Simulation summary

When monoclinic NaTlOsCl6 (space group C2) is calculated with hybrid DFT (HSE06), the calculated E_g (direct) is 1.59 eV.
We ran r²SCAN+rVV10 on triclinic C16H9F4IN4O (space group P-1) and found that its calculated E_g (direct) is 1.44 eV and its calculated band-gap energy (incl. SOC) is 1.41 eV.
When orthorhombic LiPuZrSe4 (space group Imma) is calculated with hybrid DFT (HSE06), the calculated E_g (direct) is 0.98 eV.
We ran hybrid DFT (HSE06) on half-Heusler ThNiSn and found that its calculated E_g (direct) is 0.62 eV, its calculated band-gap energy (incl. SOC) is 0.20 eV and its calculated min. direct gap (incl. SOC) is 0.27 eV.
In experiments on BaS2 (C2/c), the band gap is 2.72 eV (nanostructure, diffuse reflectance). When monoclinic BaS2 (space group C2/c) is calculated with hybrid DFT (HSE06), the calculated E_g (direct) is 2.74 eV and the calculated band-gap energy (incl. SOC) is 2.71 eV.
When tetragonal GdLuV2O8 (space group I-4m2) is calculated with DFT (r2SCAN), the calculated E_g (direct) is 3.32 eV.
We ran hybrid DFT (HSE06) on rhombohedral Ba2NCl (space group R3m) and found that its calculated E_g (direct) is 2.28 eV and its calculated band-gap energy (incl. SOC) is 2.26 eV.
When monoclinic Pd(BF4)2 (space group C2/m) is calculated with hybrid DFT (HSE06), the calculated E_g (direct) is 4.23 eV.